Relaxed structures from a DFT study of Sr on W's site in WO3 (P21/c)

They can include metastable forms and reference structures, such as a clean host or a free molecule. Learned potentials proposed many of the starting structures, and made any amorphous part.

A periodic cell (O120SrW39, charge -1, atomic moments summing to 0.9 μB), relaxed in r2SCAN:
160
Lattice="5.0934 -10.3897 7.7434 -10.3788 -5.1948 -7.7494 5.4774 -10.3897 -7.7316" pbc="T T T"
O -1.058 -16.54 -11.562
O -3.751 -14.743 -11.61
O -6.472 -11.215 -11.499
O -2.608 -17.97 -9.952
W -3.744 -14.183 -9.987
W 1.615 -14.224 -9.967
O -5.277 -13.157 -9.971
O -2.548 -12.793 -10.033
O 0.012 -18.394 -9.948
O 0.045 -13.217 -9.931
O 0.471 -15.79 -9.457
O -2.195 -10.233 -9.454
W -1.122 -21.932 -9.365
O -2.252 -20.547 -9.409
W -1.059 -16.766 -9.438
O -2.228 -15.382 -9.406
W -0.992 -11.692 -9.434
W -6.348 -11.592 -9.397
O -4.831 -10.595 -9.424
O 0.467 -10.597 -9.372
O -4.851 -15.756 -9.348
O -7.531 -10.191 -9.345
O 1.532 -19.164 -7.792
O 1.539 -13.969 -7.826
O -3.74 -13.874 -7.812
O -3.763 -8.784 -7.83
O -1.193 -22.349 -7.664
O -1.09 -17.217 -7.733
O -1.147 -12.054 -7.727
O 4.143 -12.12 -7.741
O -6.398 -12.045 -7.695
O -6.254 -6.991 -7.746
Sr 1.362 -24.672 -6.4
O -7.832 -5.711 -6.262
O 4.602 -10.169 -6.171
O -0.117 -20.469 -6.054
W 1.449 -19.561 -6.082
O -2.644 -15.755 -6.13
O -0.063 -15.376 -6.085
W -3.826 -14.38 -6.134
W 1.456 -14.334 -6.106
O -5.34 -10.209 -6.082
O -0.005 -10.174 -6.093
W -3.876 -9.124 -6.101
W 1.42 -9.042 -6.071
O -5.307 -5.002 -6.067
O 2.599 -20.992 -6.037
O 2.612 -15.775 -6.045
O 5.22 -15.354 -6.023
O 2.523 -10.63 -6.018
O -2.617 -10.545 -6.043
O -2.301 -18.338 -5.596
W -1.13 -16.952 -5.558
O -4.902 -12.793 -5.556
O 0.352 -12.778 -5.64
O 5.717 -12.716 -5.558
O -2.273 -7.99 -5.564
O -4.817 -7.6 -5.599
O 0.368 -7.53 -5.603
O 2.994 -18.377 -5.55
O 0.405 -17.949 -5.544
W 4.118 -16.947 -5.527
O -2.322 -13.164 -5.509
O 2.946 -13.214 -5.546
W -6.422 -11.799 -5.52
W 4.142 -11.802 -5.481
W -1.195 -11.747 -5.546
O -7.491 -8.169 -5.457
O 2.958 -7.961 -5.501
W -6.525 -6.611 -5.544
W -1.231 -6.521 -5.54
O 3.196 -23.588 -5.372
W -1.206 -22.077 -5.447
O 0.331 -22.877 -5.345
O -3.897 -14.751 -4.012
O 1.46 -19.857 -3.925
O 1.377 -14.607 -3.931
O 6.654 -14.619 -3.891
O -3.884 -9.437 -3.927
O 1.373 -9.398 -3.904
O -3.871 -4.222 -3.945
O 4.196 -21.652 -3.808
O 4.094 -16.567 -3.809
O -1.225 -16.547 -3.843
O -6.45 -11.399 -3.797
O 4.09 -11.391 -3.761
O -1.119 -11.33 -3.84
O -1.213 -6.174 -3.817
O -2.663 -12.876 -2.456
O -0.143 -18.459 -2.266
W -3.664 -14.363 -2.311
O -2.755 -2.414 -2.256
W 1.494 -19.493 -2.211
W 6.668 -19.412 -2.196
O -2.772 -17.975 -2.175
O 2.523 -18.012 -2.21
O 7.829 -17.997 -2.209
W 1.374 -14.197 -2.224
W 6.608 -14.15 -2.194
O -0.163 -13.213 -2.157
O 5.074 -13.188 -2.179
O 2.499 -12.796 -2.204
W -3.952 -9.011 -2.227
W 1.366 -8.997 -2.198
O -0.189 -8.014 -2.16
O -2.773 -7.626 -2.185
O 2.497 -7.592 -2.196
W 1.374 -3.815 -2.199
O -0.159 -2.817 -2.21
O 5.134 -18.397 -2.144
O -5.457 -13.266 -2.036
O 8.153 -20.607 -1.679
W -1.101 -16.996 -1.699
W 4.057 -16.797 -1.664
O -4.984 -15.809 -1.664
O 0.27 -15.822 -1.703
O 5.555 -15.781 -1.657
O 2.867 -15.417 -1.722
W -1.243 -11.612 -1.688
W 4.033 -11.578 -1.654
O -5.05 -10.584 -1.662
O -2.456 -10.268 -1.731
O 2.842 -10.199 -1.684
W -1.236 -6.438 -1.669
O 0.263 -5.404 -1.691
O -2.407 -5.02 -1.718
O -2.374 -15.419 -1.617
O 0.251 -10.591 -1.629
O -4.601 -13.384 -0.843
O 1.347 -13.984 -0.072
O 6.551 -13.892 -0.068
O 1.37 -8.705 -0.06
O 6.665 -19.097 -0.044
O 3.956 -17.188 0.046
O -1.403 -12.07 0.009
O 3.934 -12.037 0.043
O -1.313 -6.804 0.045
O 1.336 -3.56 -0.014
O 7.66 -15.698 1.639
W 1.217 -14.318 1.649
W 6.514 -14.312 1.645
O 5.03 -10.172 1.583
O -0.248 -10.128 1.578
W 1.25 -9.146 1.638
O 2.434 -15.752 1.712
O 5.009 -15.328 1.703
O 2.424 -10.553 1.686
O 2.405 -5.445 1.686
W 1.302 -4.001 1.688
O 0.285 -12.698 2.107
O 2.824 -13.177 2.21
O 5.485 -12.713 2.198
W -1.341 -11.756 2.229
W 3.921 -11.75 2.204
O 2.805 -7.992 2.234
O 0.193 -7.551 2.16
O 6.538 -14.593 3.836
O 1.193 -9.423 3.828
O 3.901 -11.309 3.908
W 3.876 -11.611 6.07

A periodic cell (O48SrW15, charge +1, atomic moments summing to 0.8 μB), relaxed in r2SCAN with forces of up to 0.43 eV/Å left:
64
Lattice="0 -10.3897 0 10.5708 0 0.0118 5.0934 -5.1948 7.7434" pbc="T T T"
O 3.796 -6.935 0.018
O 4.194 -1.795 0.018
O 9.25 -6.709 0.082
O 9.289 -10.111 1.449
O 2.792 -10.722 1.535
O 7.622 -5.342 1.532
O 4.891 -4.991 1.498
W 6.379 -4.005 1.538
O 7.893 -10.493 1.552
Sr 11.55 -9.313 1.589
W 6.476 -8.916 1.706
O 2.257 -5.445 1.666
W 1.255 -3.896 1.669
O 5.302 -10.29 1.811
O 10.22 -4.762 1.801
O 5.414 -7.502 2.126
O 10.865 -2.158 2.094
O 8.044 -7.907 2.198
W 3.729 -6.543 2.217
O 2.858 -2.904 2.198
O 8.066 -2.925 2.208
W 9.156 -1.548 2.245
W 3.958 -11.796 2.265
O 10.68 -7.259 2.344
W 9.165 -6.403 2.29
O 5.573 -2.472 2.283
O 2.836 -8.009 2.364
O 6.489 -4.518 3.737
O 6.593 -9.341 3.822
O 9.148 -11.44 3.929
O 3.857 -6.037 3.905
O 11.803 -4.147 3.855
O 3.863 -11.455 4.021
O 11.757 -9.743 3.969
O 8.955 -6.007 4.005
O 10.119 -8.049 5.346
O 7.587 -12.954 5.377
O 12.831 -7.607 5.409
W 6.687 -4.119 5.416
W 6.431 -8.993 5.531
W 11.703 -9.022 5.536
O 4.891 -8.001 5.466
O 10.206 -13.209 5.585
O 12.924 -12.784 5.629
W 11.736 -3.802 5.574
O 7.572 -7.583 5.661
O 4.977 -13.267 5.895
O 5.295 -10.567 6.008
O 7.86 -10.289 6.028
W 14.36 -6.454 6.044
O 10.641 -5.424 6.026
W 9.074 -11.637 6.085
W 14.289 -11.466 6.131
W 9.239 -6.566 6.077
O 5.331 -5.415 6.098
O 13.203 -5.041 6.097
O 10.54 -10.601 6.173
O 13.191 -10.08 6.242
O 7.978 -5.058 6.252
O 5.691 -13.481 7.01
O 11.56 -8.634 7.603
O 11.653 -13.916 7.699
O 6.367 -8.771 7.688
O 14.283 -6.987 7.71

A periodic cell (O48SrW15, charge +4, net moment 2 μB), relaxed in HSE06 with forces of up to 0.31 eV/Å left:
64
Lattice="0 -10.3897 0 10.5708 0 0.0118 5.0934 -5.1948 7.7434" pbc="T T T"
O 6.606 -8.813 0.026
O 1.374 -3.615 0.02
O 3.946 -1.347 0.034
O 9.087 -1.786 0.063
O 3.892 -6.776 0.153
O 3.164 -0.55 0.703
O 7.671 -5.452 1.415
Sr 1.152 -9.555 1.6
O 4.97 -5.014 1.603
W 6.511 -4.146 1.568
O 9.341 -10.203 1.723
O 10.31 -4.868 1.728
W 1.302 -3.869 1.729
O 7.938 -10.528 1.765
W 6.537 -8.905 1.758
O 5.302 -10.31 1.875
W 9.372 -6.557 1.859
O 2.376 -5.313 1.876
O 8.134 -7.932 2.092
O 5.466 -7.538 2.147
O 2.827 -2.638 2.135
O 10.774 -7.453 2.221
O 10.805 -2.192 2.153
W 4.197 -11.822 2.316
O 2.891 -8.017 2.326
W 3.786 -6.555 2.305
O 8.024 -3.007 2.285
O 5.546 -2.524 2.414
W 9.108 -1.626 2.408
O 9.043 -6.046 3.745
O 6.396 -4.543 3.732
O 3.8 -11.277 3.934
O 6.614 -9.242 3.875
O 11.753 -4.025 3.888
O 11.634 -9.659 4.035
O 3.947 -6.158 4
O 9.032 -11.686 4.121
O 4.945 -13.198 5.335
W 6.168 -4.099 5.382
O 10.191 -7.9 5.534
O 12.911 -7.685 5.467
W 9.095 -6.24 5.497
W 11.768 -14.144 5.612
W 6.519 -8.953 5.586
W 11.622 -8.989 5.611
O 12.947 -12.804 5.664
O 5.016 -7.944 5.668
O 7.693 -7.582 5.702
O 10.221 -13.155 5.767
O 7.88 -4.964 5.916
O 7.425 -12.936 6.045
W 14.429 -11.495 5.983
O 5.376 -10.563 5.954
O 7.957 -10.27 6.036
O 10.568 -5.354 5.954
O 13.268 -10.201 6.142
W 14.234 -6.553 6.142
O 13.157 -5.095 6.083
W 9.217 -11.554 6.233
O 10.665 -10.543 6.324
O 5.256 -5.375 6.266
O 6.83 -13.305 7.144
O 14.55 -12.046 7.721
O 11.633 -8.637 7.704

A periodic cell (O48SrW15, charge +3, net moment 1 μB), relaxed in HSE06 with forces of up to 0.11 eV/Å left:
64
Lattice="0 -10.3897 0 10.5708 0 0.0118 5.0934 -5.1948 7.7434" pbc="T T T"
O 6.685 -8.826 0.03
O 1.433 -3.602 0.015
O 3.956 -1.337 0.046
O 6.517 -3.449 0.089
O 9.186 -1.731 0.084
O 3.792 -6.843 0.167
O 3.18 -0.543 0.712
O 7.7 -5.426 1.502
O 9.346 -10.143 1.703
Sr 1.202 -9.593 1.747
O 4.992 -5.024 1.682
O 10.346 -4.841 1.721
W 6.529 -4.137 1.714
W 1.312 -3.86 1.725
O 7.959 -10.503 1.79
W 6.548 -8.908 1.76
O 5.304 -10.275 1.855
W 9.384 -6.563 1.891
O 2.396 -5.316 1.896
O 8.158 -7.914 2.118
O 5.482 -7.525 2.108
O 2.882 -2.644 2.149
O 10.899 -2.162 2.114
O 10.814 -7.435 2.206
W 4.191 -11.794 2.341
W 3.791 -6.552 2.321
O 8.094 -2.944 2.293
W 9.191 -11.966 2.377
O 2.929 -8.038 2.352
O 5.572 -2.451 2.47
O 9.103 -6.012 3.756
O 6.494 -4.388 3.795
O 3.74 -11.18 3.92
O 6.639 -9.237 3.857
O 11.812 -4.021 3.897
O 3.961 -6.193 4.022
O 9.229 -11.59 4.067
O 11.592 -9.596 4.145
O 4.902 -13.048 5.287
W 6.322 -3.718 5.422
W 9.104 -6.167 5.524
W 6.686 -9.02 5.586
O 12.844 -7.662 5.633
O 7.669 -7.506 5.644
W 11.96 -3.864 5.632
O 7.527 -12.799 5.685
O 12.933 -12.746 5.671
O 5.02 -7.939 5.686
O 10.146 -7.883 5.67
W 11.5 -9.044 5.76
O 10.27 -13.181 5.851
O 5.317 -10.471 5.95
W 14.396 -11.437 6.004
O 7.951 -10.226 6.001
O 10.642 -5.348 5.953
O 13.298 -5.029 6.028
O 7.975 -4.897 5.967
W 14.314 -6.72 6.115
W 9.168 -11.813 6.216
O 13.197 -10.173 6.213
O 5.426 -5.412 6.152
O 10.505 -10.555 6.346
O 5.624 -14.776 7.139
O 14.549 -11.989 7.74

A periodic cell (O48SrW15, charge +2), relaxed in HSE06 with forces of up to 0.53 eV/Å left:
64
Lattice="0 -10.3897 0 10.5708 0 0.0118 5.0934 -5.1948 7.7434" pbc="T T T"
O 9.162 -1.738 0.018
O 3.055 -9.78 0.05
O 3.888 -6.764 0.111
O 9.513 -6.809 0.059
O 2.696 -10.646 1.049
Sr 11.462 -9.133 1.487
O 7.65 -5.337 1.498
W 6.455 -4.014 1.522
O 7.869 -10.443 1.616
O 9.257 -10.091 1.597
O 4.944 -4.937 1.603
W 6.466 -8.831 1.713
W 1.221 -3.818 1.674
O 5.239 -10.214 1.765
O 2.317 -5.273 1.758
O 10.217 -4.76 1.86
O 2.739 -2.634 2.032
O 10.76 -2.151 2.138
W 4.07 -11.75 2.157
O 8.028 -7.832 2.155
O 5.39 -7.471 2.155
O 7.967 -2.866 2.193
W 9.087 -11.901 2.306
O 2.787 -7.882 2.294
W 3.736 -6.456 2.271
O 5.473 -2.455 2.303
W 9.171 -6.348 2.376
O 10.636 -7.232 2.537
O 3.8 -11.331 3.819
O 6.579 -9.275 3.813
O 6.512 -4.417 3.802
O 11.803 -4.027 3.848
O 11.807 -9.706 3.874
O 9.008 -11.523 3.992
O 3.883 -6.042 3.967
O 8.848 -5.966 4.059
O 10.341 -7.972 5.368
W 6.395 -3.948 5.439
O 5.028 -13.164 5.49
W 11.854 -9.171 5.494
W 6.459 -8.966 5.52
O 5.04 -7.845 5.537
O 13.008 -7.764 5.463
O 10.261 -13.103 5.635
W 11.727 -3.76 5.563
O 13.016 -12.884 5.669
O 7.723 -7.676 5.688
O 7.632 -13.083 5.771
O 5.258 -10.489 5.917
O 7.79 -10.343 6.039
W 9.34 -6.631 6.046
O 10.557 -5.311 5.969
W 14.474 -11.654 6.114
O 10.481 -10.518 6.085
W 14.331 -6.443 6.108
O 13.101 -5.131 6.088
W 9.063 -11.619 6.155
O 13.168 -10.354 6.16
O 5.253 -5.247 6.273
O 7.816 -5.187 6.518
O 11.615 -8.699 7.609
O 11.655 -13.874 7.729
O 6.304 -8.794 7.699
O 9.446 -6.985 7.734

A periodic cell (O48SrW15, charge +1, net moment 1 μB), relaxed in HSE06 with forces of up to 0.25 eV/Å left:
64
Lattice="0 -10.3897 0 10.5708 0 0.0118 5.0934 -5.1948 7.7434" pbc="T T T"
O 10.047 -8.167 0.045
O 1.464 -3.663 0.017
O 4.144 -1.794 0.048
O 6.901 -8.91 0.06
O 3.701 -6.932 0.121
O 9.096 -1.639 0.057
O 2.963 -10.462 1.437
O 7.733 -5.372 1.549
O 5.035 -5.299 1.57
W 6.354 -4.139 1.638
O 5.625 -10.588 1.786
W 6.786 -8.959 1.794
W 1.443 -3.816 1.751
O 8.393 -10.313 1.901
Sr 11.394 -9.63 1.858
O 2.423 -5.32 1.906
O 10.304 -4.748 1.854
W 4.143 -11.609 1.951
O 5.291 -7.919 2.022
O 10.743 -2.032 1.991
W 3.754 -6.763 2.244
O 7.906 -2.897 2.248
O 2.723 -2.634 2.213
O 7.964 -7.731 2.297
O 5.327 -2.749 2.294
W 9.028 -1.575 2.339
O 2.578 -7.991 2.358
O 10.498 -7.411 2.422
W 9.286 -6.184 2.392
O 3.854 -11.238 3.839
O 6.514 -4.53 3.797
O 6.569 -9.388 3.868
O 4.021 -6.369 3.935
O 11.683 -4.033 3.884
O 9.186 -11.682 4.066
O 9.034 -5.867 4.094
O 11.69 -9.799 4.157
O 4.963 -13.201 5.262
W 6.359 -3.933 5.41
O 10.234 -7.917 5.473
O 7.623 -13.061 5.583
O 12.98 -12.866 5.592
W 3.842 -11.495 5.625
W 6.642 -9.114 5.595
O 12.951 -7.768 5.576
O 7.703 -7.674 5.595
W 11.892 -3.9 5.608
W 11.627 -9.017 5.689
O 5.045 -8.007 5.758
O 10.311 -13.242 5.91
O 13.179 -5.173 5.865
O 5.316 -10.571 5.992
O 7.88 -10.381 5.993
W 14.46 -6.622 6.101
W 9.106 -6.354 6.118
O 10.575 -5.349 6.14
W 9.167 -11.831 6.18
O 13.222 -10.332 6.193
O 5.236 -5.326 6.197
O 10.456 -10.602 6.289
O 7.805 -5.134 6.31
O 5.832 -13.25 7.59
O 14.504 -12.162 7.703
O 11.569 -8.771 7.708

A periodic cell (O48SrW15), relaxed in HSE06 with forces of up to 0.31 eV/Å left:
64
Lattice="0 -10.3897 0 10.5708 0 0.0118 5.0934 -5.1948 7.7434" pbc="T T T"
O 4.159 -1.709 0.028
O 9.271 -6.673 0.098
O 9.288 -10.115 1.491
Sr 11.536 -9.266 1.483
O 4.91 -5.009 1.52
O 2.791 -10.669 1.598
O 7.898 -10.484 1.608
O 7.626 -5.309 1.618
W 6.373 -3.998 1.567
W 6.483 -8.929 1.705
O 2.291 -5.421 1.696
W 1.266 -3.913 1.673
O 5.318 -10.286 1.83
O 10.24 -4.784 1.838
O 5.398 -7.53 2.101
O 10.843 -2.193 2.074
O 8.017 -7.885 2.172
W 3.75 -6.557 2.215
O 2.822 -2.873 2.166
O 8.036 -2.881 2.216
O 5.533 -2.454 2.202
W 9.167 -1.546 2.237
W 3.94 -11.78 2.259
O 2.811 -7.984 2.289
W 9.156 -6.402 2.308
O 10.637 -7.283 2.374
O 6.584 -9.313 3.826
O 6.386 -4.386 3.779
O 9.201 -11.452 3.907
O 11.676 -9.655 3.926
O 3.863 -6.111 3.904
O 11.806 -4.121 3.857
O 3.892 -11.504 4.005
O 8.926 -6.034 4.013
O 7.699 -12.963 5.328
O 10.173 -7.986 5.447
O 12.881 -7.679 5.429
W 6.44 -9.005 5.531
W 11.715 -9.041 5.52
O 4.922 -8.011 5.508
W 6.642 -3.999 5.457
O 10.262 -13.175 5.617
W 11.762 -3.806 5.568
O 12.963 -12.846 5.652
O 7.605 -7.638 5.688
O 4.963 -13.283 5.841
O 5.295 -10.554 6.001
O 7.849 -10.331 5.978
O 10.57 -5.361 6.014
W 9.092 -11.643 6.071
W 14.364 -11.543 6.135
O 10.521 -10.576 6.147
O 13.166 -10.222 6.111
W 9.204 -6.519 6.089
W 14.379 -6.461 6.06
O 5.285 -5.441 6.082
O 13.15 -5.107 6.063
O 7.873 -5.088 6.235
O 5.793 -13.47 7.015
O 11.606 -8.71 7.626
O 11.668 -13.955 7.713
O 8.901 -12.09 7.746
O 6.375 -8.824 7.699
O 14.278 -6.969 7.726

A periodic cell (O48SrW15, charge -1, net moment 1 μB), relaxed in HSE06 with forces of up to 0.30 eV/Å left:
64
Lattice="0 -10.3897 0 10.5708 0 0.0118 5.0934 -5.1948 7.7434" pbc="T T T"
O 9.167 -1.594 0.044
O 3.77 -6.794 0.064
O 6.615 -3.556 0.132
O 2.953 -0.795 0.617
O 9.963 -10.236 1.63
O 7.765 -5.561 1.587
W 6.406 -9.078 1.734
O 5.117 -5.005 1.702
O 10.322 -5.021 1.672
W 11.678 -3.852 1.714
O 4.879 -10.183 1.807
W 9.333 -6.797 1.857
O 2.4 -5.292 1.868
O 7.43 -10.716 1.968
Sr 1.534 -9.531 1.95
O 8.153 -8.148 2.048
W 6.754 -4.148 1.952
O 5.538 -7.558 2.073
O 10.75 -2.359 2.117
W 9.043 -11.577 2.247
O 8.151 -2.907 2.172
O 2.826 -2.734 2.159
W 4.093 -11.866 2.315
O 10.803 -7.537 2.314
W 3.838 -6.364 2.268
O 3.099 -7.923 2.404
O 5.54 -2.398 2.4
O 9.086 -6.189 3.735
O 6.587 -4.309 3.791
O 3.681 -11.279 3.939
O 6.477 -9.256 3.867
O 11.767 -4.067 3.864
O 9.26 -11.366 3.979
O 3.985 -6.044 3.985
O 11.75 -9.565 4.334
O 4.85 -13.137 5.358
O 7.587 -12.704 5.417
W 9.097 -6.27 5.503
W 6.586 -9.029 5.598
O 7.573 -7.517 5.611
W 11.871 -3.857 5.596
W 6.398 -14.023 5.721
O 12.844 -12.731 5.676
O 4.921 -8.009 5.679
O 12.842 -7.537 5.662
O 10.22 -13.199 5.752
O 10.099 -7.923 5.76
O 5.328 -10.575 5.949
W 11.663 -8.873 5.928
O 10.61 -5.391 5.895
O 7.983 -4.956 5.893
W 14.393 -11.526 5.994
O 7.926 -10.175 5.97
O 13.229 -4.983 5.986
W 9.204 -11.714 6.12
W 14.516 -6.5 6.095
O 5.323 -5.364 6.099
O 10.53 -10.56 6.327
O 13.28 -10.2 6.283
O 6.434 -13.853 7.441
O 11.655 -14.159 7.74
O 14.545 -12.143 7.728
O 6.417 -8.815 7.715
O 8.996 -6.628 7.747

A periodic cell (O48SrW15, charge -2), relaxed in HSE06 with forces of up to 0.15 eV/Å left:
64
Lattice="0 -10.3897 0 10.5708 0 0.0118 5.0934 -5.1948 7.7434" pbc="T T T"
O 4.14 -1.704 0.006
O 9.253 -6.72 0.077
Sr 1.288 -8.985 1.375
O 10.003 -10.305 1.536
O 2.559 -10.895 1.574
O 7.701 -5.277 1.61
O 5.068 -4.912 1.551
W 6.55 -3.839 1.563
W 6.532 -9.23 1.714
W 1.278 -4.037 1.705
O 2.415 -5.453 1.753
O 10.299 -4.931 1.801
O 7.6 -10.635 1.859
O 5.006 -10.166 1.857
O 5.593 -7.495 2.085
O 8.075 -2.778 2.137
W 9.325 -11.756 2.225
O 8.052 -7.991 2.158
O 5.518 -2.365 2.159
O 10.838 -2.411 2.168
W 3.848 -11.824 2.272
W 4.058 -6.527 2.254
W 9.091 -6.517 2.305
O 2.885 -2.978 2.253
O 3.065 -7.928 2.421
O 10.622 -7.315 2.445
O 6.481 -4.303 3.771
O 11.8 -9.582 3.916
O 6.519 -9.311 3.88
O 4.106 -6.031 3.948
O 11.822 -4.185 3.903
O 3.83 -11.492 4.029
O 9.318 -11.384 3.956
O 8.862 -6.084 4.012
O 7.749 -12.909 5.347
O 10.194 -7.99 5.433
O 12.933 -7.595 5.396
W 11.789 -8.965 5.502
W 6.702 -3.947 5.452
O 10.289 -13.182 5.646
W 6.456 -9.026 5.593
O 4.94 -8.017 5.586
W 11.783 -3.834 5.609
O 12.939 -12.823 5.684
O 7.599 -7.624 5.707
O 4.977 -13.254 5.761
W 9.192 -11.593 6.047
O 5.325 -10.587 6.022
O 7.917 -10.295 5.969
W 14.48 -6.408 6.05
O 10.601 -5.404 5.979
O 13.239 -5.063 6.031
W 14.357 -11.537 6.12
O 13.227 -10.159 6.129
W 9.201 -6.527 6.062
O 5.397 -5.4 6.118
O 10.621 -10.535 6.151
O 7.949 -5.024 6.234
O 5.792 -13.385 6.948
O 11.7 -8.616 7.596
O 11.686 -14.142 7.71
O 8.992 -12.039 7.73
O 6.433 -8.891 7.72
O 14.312 -6.906 7.702

A periodic cell (O48SrW15, charge -3, net moment 1 μB), relaxed in HSE06 with forces of up to 0.21 eV/Å left:
64
Lattice="0 -10.3897 0 10.5708 0 0.0118 5.0934 -5.1948 7.7434" pbc="T T T"
O 3.803 -6.914 0.018
O 9.425 -6.815 0.015
O 2.613 -10.822 1.426
O 9.603 -10.199 1.439
O 7.697 -5.339 1.565
O 4.974 -4.986 1.565
W 6.522 -9.05 1.678
O 2.33 -5.465 1.744
W 1.272 -3.938 1.661
O 7.627 -10.663 1.806
O 5.121 -10.162 1.794
O 10.266 -4.793 1.776
W 6.438 -3.997 1.889
Sr 11.629 -9.231 1.963
O 5.548 -7.499 2.018
O 10.877 -2.246 2.047
O 8.121 -7.984 2.097
O 2.876 -2.932 2.148
O 5.514 -2.361 2.12
W 3.866 -11.759 2.175
W 9.219 -11.828 2.225
W 3.858 -6.567 2.183
W 9.144 -6.46 2.229
O 8.126 -2.837 2.182
O 3.064 -8.074 2.373
O 10.729 -7.154 2.377
O 6.472 -4.255 3.709
O 6.598 -9.301 3.798
O 11.834 -4.114 3.825
O 9.335 -11.428 3.934
O 3.729 -11.337 3.877
O 3.978 -6.111 3.87
O 8.89 -6.097 3.925
O 11.761 -9.715 4.275
O 7.669 -12.821 5.347
O 4.886 -13.149 5.359
W 6.614 -9.134 5.534
O 4.993 -8.031 5.524
O 10.202 -7.934 5.495
O 12.92 -7.595 5.514
W 11.913 -3.934 5.562
W 6.413 -14.063 5.721
O 10.288 -13.21 5.677
O 12.904 -12.799 5.654
O 7.625 -7.638 5.661
W 11.704 -8.914 5.822
O 5.349 -10.577 5.904
O 7.942 -10.298 5.927
O 10.614 -5.352 5.908
W 3.98 -6.592 6.003
W 9.103 -6.373 6.042
O 5.311 -5.383 6.038
O 13.251 -5.073 5.958
W 9.245 -11.776 6.072
W 14.393 -11.576 6.072
O 7.907 -5.037 6.078
O 13.277 -10.214 6.237
O 10.521 -10.578 6.295
O 6.38 -13.74 7.412
O 11.746 -14.091 7.682
O 6.446 -8.887 7.673
O 11.688 -8.725 7.734
O 14.36 -6.969 7.691
O 9.249 -6.824 7.71

A periodic cell (O48SrW15, charge -4), relaxed in HSE06 with forces of up to 0.19 eV/Å left:
64
Lattice="0 -10.3897 0 10.5708 0 0.0118 5.0934 -5.1948 7.7434" pbc="T T T"
O 9.428 -6.823 0.018
O 2.503 -10.933 1.407
O 9.885 -10.301 1.45
O 7.708 -5.309 1.576
O 5.028 -4.936 1.6
W 6.519 -9.227 1.692
W 1.282 -4.029 1.687
O 4.964 -10.122 1.841
Sr 1.197 -9.096 1.786
O 2.384 -5.492 1.754
O 10.281 -4.901 1.792
W 6.511 -3.899 1.813
O 7.537 -10.664 1.869
O 8.091 -8.024 2.047
O 5.594 -7.486 2.042
O 10.843 -2.391 2.129
W 3.805 -11.772 2.202
W 9.306 -11.763 2.216
W 4.014 -6.567 2.239
O 2.865 -2.978 2.176
O 8.09 -2.767 2.152
O 5.458 -2.332 2.152
W 9.093 -6.519 2.256
O 3.112 -8.014 2.487
O 10.66 -7.22 2.522
O 6.511 -4.213 3.736
O 6.56 -9.266 3.832
O 3.639 -11.336 3.907
O 9.365 -11.345 3.931
O 4.072 -6.053 3.923
O 8.773 -6.133 3.941
O 11.849 -4.149 3.855
O 11.786 -9.659 4.176
O 4.854 -13.134 5.296
O 7.692 -12.774 5.293
O 10.183 -7.949 5.48
O 12.919 -7.597 5.514
W 6.4 -14.034 5.611
O 10.279 -13.197 5.646
W 6.548 -9.099 5.566
O 4.98 -8.009 5.571
W 11.843 -3.918 5.585
O 12.886 -12.817 5.703
W 11.688 -8.92 5.737
O 7.599 -7.631 5.719
O 5.325 -10.581 5.896
O 7.929 -10.277 5.942
O 10.597 -5.382 5.857
W 14.521 -6.509 6.033
W 9.064 -6.365 6.048
O 13.237 -5.072 5.991
W 9.201 -11.726 6.053
W 14.369 -11.582 6.072
O 5.321 -5.346 6.083
O 7.922 -5.004 6.112
O 13.244 -10.223 6.241
O 10.538 -10.558 6.255
O 6.401 -13.623 7.304
O 11.665 -14.185 7.683
O 8.933 -12.091 7.746
O 6.42 -8.935 7.693
O 11.68 -8.681 7.729
O 14.331 -6.944 7.697
O 9.259 -6.809 7.716

A periodic cell (O48SrW15, charge +4, net moment 2 μB), relaxed in DD-RSH-CAM with forces of up to 0.21 eV/Å left:
64
Lattice="0 -10.3897 0 10.5708 0 0.0118 5.0934 -5.1948 7.7434" pbc="T T T"
O 6.593 -8.902 0.037
O 1.369 -3.68 0.036
O 3.964 -1.291 0.039
O 3.865 -6.719 0.137
O 9.086 -1.714 0.057
O 3.221 -0.494 0.709
O 7.695 -5.423 1.452
Sr 1.154 -9.562 1.627
O 5.005 -5.054 1.61
W 6.512 -4.153 1.567
W 1.3 -3.866 1.739
O 7.955 -10.508 1.842
O 9.343 -10.205 1.8
W 6.53 -8.915 1.755
W 9.371 -6.559 1.845
O 10.338 -4.897 1.781
O 5.335 -10.343 1.939
O 2.409 -5.266 1.931
O 8.105 -7.914 2.026
O 5.434 -7.575 2.086
O 2.783 -2.581 2.086
O 10.768 -2.224 2.117
O 10.735 -7.487 2.2
O 7.98 -2.964 2.245
W 4.183 -11.819 2.307
O 2.864 -7.976 2.278
W 3.787 -6.548 2.296
O 5.482 -2.563 2.37
W 9.099 -1.632 2.414
O 9.021 -6.118 3.743
O 6.389 -4.497 3.728
O 3.786 -11.34 3.932
O 6.611 -9.156 3.887
O 11.753 -3.957 3.904
O 11.639 -9.622 4.045
O 3.963 -6.21 3.986
O 9.04 -11.755 4.12
O 5.002 -13.157 5.362
W 6.173 -4.086 5.373
O 12.963 -7.733 5.504
W 9.088 -6.254 5.481
W 11.774 -14.137 5.62
W 11.63 -8.984 5.616
W 6.528 -8.939 5.593
O 10.247 -7.858 5.555
O 12.989 -12.853 5.728
O 5.068 -7.896 5.72
O 10.266 -13.115 5.817
O 7.752 -7.636 5.771
O 5.333 -10.517 5.912
O 10.516 -5.312 5.901
O 7.836 -5.027 5.882
W 14.431 -11.492 5.973
O 7.911 -10.321 5.98
O 13.118 -5.136 6.032
O 7.476 -12.994 6.06
O 13.232 -10.25 6.112
W 14.235 -6.548 6.136
W 9.205 -11.55 6.223
O 5.213 -5.328 6.219
O 10.609 -10.499 6.293
O 6.892 -13.358 7.142
O 14.57 -11.988 7.719
O 11.64 -8.682 7.703
